{"compound": "CsCl-type NiAl", "system": "(110) biaxial strain, ε = -3%", "method": "DFT-PBE", "volume [Å³ per atom]": 11.6, "experimental value": "unstrained NiAl (Pm-3m): volume = 11.96 Å³/atom (diffraction)"}
{"compound": "trigonal Al1 La5 O9", "space_group": "P3m1, #156", "method": "rSCAN", "volume [Å³ per atom]": 15.2}
{"compound": "rhombohedral Al2 C3 Hf5", "space_group": "R-3m, #166", "method": "DFT-PBE", "volume [Å³ per atom]": 15.9}
{"compound": "rhombohedral Bi1 Mn1 O3", "space_group": "R3, #146", "method": "PET-OMat-S (machine-learned potential)", "remark": "not the ground state", "volume [Å³ per atom]": 12.9}
{"compound": "tetragonal Hf1 O6 Pb2 Ti1", "space_group": "P4mm, #99", "system": "(110) biaxial strain, ε = -1.6%", "method": "DFT-PBEsol", "volume [Å³ per atom]": 13.0}
{"compound": "tetragonal Ba1 Hf2 O6 Sr1", "space_group": "I-42m, #121", "system": "(110) biaxial strain, ε = -2%", "method": "PET-OMAD-S (machine-learned potential)", "volume [Å³ per atom]": 13.5}
{"compound": "half-Heusler LiAuSb", "method": "PET-OMAD-S (machine-learned potential)", "volume [Å³ per atom]": 21.1}
{"compound": "tetragonal B2 Co5 Cr1 Mg2", "space_group": "P4/mbm, #127", "method": "DFT-PBE", "volume [Å³ per atom]": 10.6}